intermetallic TiTaWAg [P4mm]
functional: MACE-MPA-0 (machine-learned potential)
average volume per atom: 17 Å^3/atom

SrAlGaPo4 [I222]
functional: vdW-DF-cx
average volume per atom: 34 Å^3/atom

CsLi2F3 [I4/mmm]
functional: r²SCAN+SOC
average volume per atom: 13 Å^3/atom

intermetallic MoCo [Pmma]
functional: DFT-r2SCAN
average volume per atom: 13 Å^3/atom

MgCd3SeTe3 [P3m1], +1.5% uniaxial strain along [11-20]
functional: PET-MAD-S 1.6 (machine-learned potential)
average volume per atom: 33 Å^3/atom

wurtzite cadmium sulfide [P6_3mc], +1.5% equibiaxial strain in (11-20)
functional: Stillinger-Weber (force field)
average volume per atom: 25 Å^3/atom
experiment: unstrained CdS (P63mc): volume = 25.12 Å³/atom (diffraction)

AlBP2 [P-4m2], -1% [110] uniaxial strain
functional: DFT-PBEsol
average volume per atom: 16 Å^3/atom

CsZnCuSe2 (cesium zinc copper selenide) [Cmme]
functional: DFT-r2SCAN
average volume per atom: 28 Å^3/atom

Ge3P4 [Fd-3m]
functional: DFT-PBEsol
average volume per atom: 19 Å^3/atom

PdZnSb2 [P-3m1]
functional: DFT-r2SCAN
average volume per atom: 22 Å^3/atom

CsRbNa2Zr2O6 [Amm2]
functional: DFT-r2SCAN
average volume per atom: 17 Å^3/atom

zirconium dialuminide [P6/mmm], -3% [1-100] uniaxial strain
functional: PET-MAD-S 1.6 (machine-learned potential)
average volume per atom: 18 Å^3/atom

Cs3PS3 [R3m]
functional: PET-MAD-S 1.6+D3(BJ) (machine-learned potential)
average volume per atom: 33 Å^3/atom

Hf2SnSSe5 [P3m1], +2.4% [11-20] uniaxial strain
functional: rVV10
average volume per atom: 26 Å^3/atom

NaYSe2 (sodium yttrium selenide) [R-3m]
functional: PET-MAD-S 1.6 (machine-learned potential)
average volume per atom: 26 Å^3/atom

Cu2CrO2 [P-3m1]
functional: r²SCAN+rVV10
remark: not the ground state
average volume per atom: 11 Å^3/atom

ordered Ga2Te1.5Se1.5 [P1], at 4 GPa
functional: DFT-r2SCAN
average volume per atom: 26 Å^3/atom

ordered In0.25Al0.75Sb [Cm]
functional: r²SCAN+D4
average volume per atom: 31 Å^3/atom

Sc6YGaO12 [R-3]
functional: DFT-PBEsol
average volume per atom: 12 Å^3/atom

Zr2PtH2 (zirconium platinum hydride) [I4/mmm]
functional: HISS
average volume per atom: 13 Å^3/atom

intermetallic TaTi2 [Cmmm]
functional: DFT-PBEsol
average volume per atom: 17 Å^3/atom

SnGe5 [Imm2], +1.5% biaxial strain in the (010) plane
functional: DFT (LDA)
average volume per atom: 24 Å^3/atom

YIrNiP2 (yttrium iridium nickel phosphide) [I-4m2]
functional: DFT-r2SCAN
average volume per atom: 15 Å^3/atom

Fe2Ni3Pt [P4/mmm]
functional: SevenNet-l3i5 (machine-learned potential)
average volume per atom: 12 Å^3/atom